We ran r²SCAN on an isolated sheet of ZrHf2S2Se4 (uniaxially strained in-plane by +0.75%, normal to a shortest lattice vector) and found that its lattice constant a is 6.474 Å, its lattice constant b is 11.32 Å, its mean distance to the nearest neighbour is 2.608 Å, its height between the outermost atoms is 3.144 Å, its shortest distance from S to its first shell of neighbours is 2.543 Å and its longest distance from S to its first shell of neighbours is 2.573 Å.
When trigonal barium metaantimonate in P-31m is calculated with CHGNet 0.3.0 (machine-learned potential) (remark: without LO-TO splitting), the highest zone-center phonon frequency is 552 cm⁻¹.
When orthorhombic TiTeO4 in Cmmm is calculated with GGA-PBEsol (remark: without LO-TO splitting), the highest zone-center phonon frequency is 666 cm⁻¹.
We ran r²SCAN on GaAl4P5 in Imm2 (-1% uniaxial strain along [010]) and found that its volume is 20.4 Å³ per atom.
When ScPb2NbO6 in Pmm2 is calculated with GGA-PBE (remark: doubtful), the hole mass (harmonic mean over directions) is 0.615 m_e.
We ran LAK on monoclinic Sn2Ni3Ag2 in Cm (ε_biax = -4.5% in the (010) plane) and found that its calculated band gap is 0.00 eV.
Experiment gives Si3N4 (P63/m) a formation enthalpy of -828 kJ/mol (powder, 298.15 K, fluorine combustion calorimetry). We ran PET-OMAD-S (machine-learned potential) on β-Si3N4 in P63/m (started as P63/m) and found that its formation energy is -1.25 eV per atom.
In the lab, SbNbO4 (Pna21) shows a band gap of 3.1 eV (powder, diffuse reflectance). When orthorhombic SbNbO4 in Pnna is calculated with TPSS, the calculated band gap is 2.56 eV.
We ran SevenNet-0 (machine-learned potential) on orthorhombic Cu3Mg2O5 in Imm2 and found that its formation energy is -1.30 eV per atom.
When MnTiO2Br2 in Pmm2 is calculated with rev-vdW-DF2, the volume is 18.7 Å³ per atom.
Experimentally, MnTe2 (Pa-3) has a formation enthalpy of -0.431 eV per atom (at 298 K, from electromotive forces at 300–450 K). When cubic manganese ditelluride in Pa-3 is calculated with r²SCAN (remark: doubtful), the formation energy is -0.39 eV per atom.
Experiment gives VC (Fm-3m) a volume of 9.14 Å³/atom (diffraction). We ran GGA-PBEsol on B1 vanadium(IV) carbide and found that its volume is 8.8 Å³ per atom.
As measured, AgI (P6mm) has a volume of 34.45 Å³/atom (diffraction). When rock-salt silver monoiodide is calculated with PET-OMat-S (machine-learned potential), the volume is 29.0 Å³ per atom.
We ran revTPSS on tetragonal Zr2LaKO6 in I-42m (ε_biax = +1.6% in the (001) plane) and found that its calculated smallest direct gap is 3.582 eV.
We ran GGA-PBEsol on trigonal Al3NiRhCo in P3m1 and found that its calculated band gap is 0.00 eV.
We ran GFN1-xTB (tight binding) on rhombohedral B5NP2As2 in R3m and found that its volume is 11.3 Å³ per atom.
When orthorhombic GaB2N3 in Imm2 (ε_biax = -0.8% in the (001) plane) is calculated with GGA-PBEsol, the energy relative to the unstrained cell is 1.851 meV/atom and the mean in-plane stress, positive in tension is -4.780 GPa.
We ran SevenNet-l3i5 (machine-learned potential) on tetragonal ordered Ge0.2Sn0.8S0.4Te0.6 in I4mm and found that its volume is 29.1 Å³ per atom.
When Nb5C6 in P63/mcm is calculated with SevenNet-l3i5 (machine-learned potential), the bulk modulus is 222 GPa.
We ran GGA-PBE on tetragonal Sn2PtLu in P4/mmm and found that its calculated band gap is 0.00 eV.
We ran GGA-PBE on orthorhombic AlCoTaTi in Pmmm (sheared by +3.38% between the [001] and [100] axes) and found that its calculated band gap is 0.00 eV.
When hexagonal BiGaAu2Nd2 in P-6m2 is calculated with PET-OMat-S (machine-learned potential), the elastic constant C44 is 32.97 GPa.
When trigonal ordered WS1.5Se0.5 in P3m1 is calculated with PBE+D3(BJ), the volume is 18.0 Å³ per atom.
When rhombohedral AuNaC2N2 in R-3 (biaxially strained by +1% in the (0001) plane, cell otherwise fixed) is calculated with r²SCAN, the energy relative to the unstrained cell is 0.243 meV/atom and the mean in-plane stress, positive in tension is 0.424 GPa.